First-principles data

We ran r2SCAN+D3(BJ) on a sheet of SnPt2S6 (P-31m) (1 layer) and found that its E_vac − E_VBM is 6.7 eV.
We ran r2SCAN+rVV10 on Ca₂SbCl(112̄0) surface (#156) (film thickness 11.4 Å) (remark: doubtful: it includes the strain energy of another functional's geometry) and found that its surface energy σ is 0.6 J/m².
When SnSi₂Ge₃(112̄0) surface (#156) (6.1 Å film with H-terminated surfaces) is calculated with GGA-PBEsol, the E_vac − E_VBM is 4.7 eV.
We ran r²SCAN on Cd₂Zn₂S₃Te(112̄0) surface (#156) (film thickness 8.1 Å) (remark: doubtful: it includes the strain energy of another functional's geometry) and found that its surface energy σ is 0.2 J/m².
We ran LDA on the (010) surface of CoNiSi2 (Pmc21) (17.3 Å film) and found that its vacuum work function is 4.1 eV.
We ran revPBE on tetragonal tungsten silicide(0 0 1) surface (#139) (film thickness 11.7 Å) (remark: doubtful: it includes the strain energy of another functional's geometry) and found that its surface energy σ is 2.4 J/m².
When a neutral Sb-on-Se antisite defect (SbSe) in a sheet of Sb₂Se₂Te (35-atom supercell) is calculated with GGA-PBEsol (remark: doubtful), the vacuum work function is 5.2 eV.
When the (010) surface of Sn3Ge3SeS2Te3 (Cm) (6.2 Å film) is calculated with GGA-PBEsol, the surface energy σ is 0.4 J/m².
When LiO₄I (#88) is calculated with r2SCAN+D4, the calculated minimum direct band gap is 2.240 eV.
We ran mBJ on CaNi₂O₄ (#88) and found that its net spin moment is 0.3 μB per atom.
We ran GGA-PBE on the (11-20) surface of CaGe2 (P-3m1) (10.1 Å film) and found that its vacuum work function is 4.0 eV.
As measured, C (Fd-3m) has a smallest direct gap of 7.06 eV (extrapolated to 0 K, by spectroscopic ellipsometry, on type IIa diamond, or 7.14 eV by another analysis of the spectra). When the (1 1 1) surface of diamond (carbon) (14.4 Å film with H-terminated surfaces) is calculated with r²SCAN, the calculated minimum direct band gap is 3.051 eV.